DFT results

| Crystal | Symmetry | Case | lab value | Functional | Remark | Result |
|---|---|---|---|---|---|---|
| NaYGe2O6 | P4/mmm, tetragonal | at 8 GPa | - | GW (G0W0 from PBE) | - | calculated band gap Eg 3.59 eV |
| ZrVS4 | P-3m1, trigonal | - | - | DFT-HSE06 | - | magnetic moment per atom 0.17 μB/atom |
| LiMnOS | P3m1, trigonal | - | - | PET-OMat-S (machine-learned potential) | - | cell volume per atom 13.0 Å^3/atom |
| ordered Sn0.25Si0.75O2 | C2/m, monoclinic | - | - | DFT-HSE06 | - | calculated band gap Eg 5.42 eV |
| zinc-blende AlAs | F-43m | +1.5% biaxial strain in the (001) plane | unstrained AlAs (zincblende, F-43m): band gap 2.15 eV (298 K) | HSE06@PBE | - | calculated band gap Eg 1.92 eV |
| Hf2NbN3 | P-3m1 | - | - | DFT-PBE | - | DOS near EF (about ±0.2 eV) 0.315 states/eV per atom |
| Ta2NbAl9 | C2/m, monoclinic | - | - | MACE-MPA-0 (machine-learned potential) | - | lowest zone-center optical phonon frequency (negative if imaginary) 109.2 cm-1 |
| GaAlNAs | P3m1, trigonal | on the lattice of GaAlNP | - | DFT-PBEsol | - | average nearest-neighbour interatomic distance 2.046 Å; ⟨dNN⟩ (As site, 4-fold coordination) 2.315 Å |
| ordered GaAs0.25Sb0.75 | R3m, rhombohedral | - | - | DFT (LDA) | - | cell volume per atom 26.4 Å^3/atom |
| ordered ScVGe0.5Si0.5 | P4mm, tetragonal | - | - | PET-OMat-S (machine-learned potential) | - | cell volume per atom 16.9 Å^3/atom |
| ordered SrZr0.5Ti0.5O3 | Fm-3m, cubic | +1% biaxial strain in the (111) plane | - | DFT-PBEsol | doubtful | hole conductivity effective mass (directional harmonic mean) 1.229 m_e |
| AlB3Sb4 | P-43m | - | - | B3PW91 | - | calculated band gap Eg 1.01 eV |
| vacancy-ordered double perovskite cesium hexaiodoplatinate | - | +2.4% biaxial strain in the (001) plane | unstrained Cs2PtI6 (Fm-3m): optical gap 1.3 eV (powder, UV-vis-NIR with integrating sphere) | HSE06@PBE | - | calculated minimum vertical band gap 1.311 eV |
| ordered Sn0.5Ge0.5Se2 | - | 2D form, on the lattice of SnGeS4 | - | DFT-PBEsol | - | average nearest-neighbour interatomic distance 2.553 Å; thickness d from the bottommost to the topmost atom 3.245 Å; ⟨dNN⟩ (Se site, 3-fold coordination) 2.586 Å |
| Ga4SeS3 | - | sheet | - | HSE06@PBE | - | calculated minimum vertical band gap 3.231 eV |
| zinc blende hafnium monocarbide | - | - | - | DFT-HSE06 | - | calculated minimum vertical band gap 0.924 eV |